Calculated properties

CuAlSSe [No. 160], -1.5% equibiaxial strain in (11-20) by PBEsol+D3(BJ) => V/N 18.9 A^3/atom
Al$_3$BN$_4$ [No. 156] by SevenNet-0 (machine-learned potential) => V/N 9.5 A^3/atom
zinc-blende ZnO, +3% [111] uniaxial strain by DFT-PBEsol => V/N 12.0 A^3/atom [observed: unstrained ZnO (P63mc): volume = 11.90 Å³/atom (293 K, diffraction)]
Ga$_3$AlSb$_4$ [No. 25] by DFT-PBEsol => V/N 28.8 A^3/atom
Mg$_3$PAs [No. 67], -1% equibiaxial strain in (100) by PET-OMAD-S+D3(BJ) (machine-learned potential) => V/N 21.2 A^3/atom
Co2Ni3Si10 [I4/mmm], -4.5% biaxial strain in the (001) plane by DFT-r2SCAN => V/N 12.2 A^3/atom
HfZr$_2$N$_3$ [No. 139], +0.8% [001] uniaxial strain by DFT-PBEsol => V/N 11.7 A^3/atom
ZrCo$_6$Ge$_6$ [No. 191], +1% equibiaxial strain in (0001) by r2SCAN+rVV10 => V/N 13.0 A^3/atom [observed: unstrained ZrCo6Ge6 (P6/mmm): volume = 13.32 Å³/atom (diffraction)]
K2Mn2O3 [P21/c], -2.25% biaxial strain in the (100) plane by DFT-PBE => V/N 16.2 A^3/atom
fluorite-type platinum dialuminide [No. 225] by MS2 => V/N 17.1 A^3/atom [observed: volume = 17.20 Å³/atom (diffraction)]
6H-germanium carbide, P63mc starting geometry by GFN1-xTB (tight binding) => V/N 12.4 A^3/atom
IrPt$_3$Si$_4$ [No. 6] by PET-OMat-S (machine-learned potential) => V/N 15.1 A^3/atom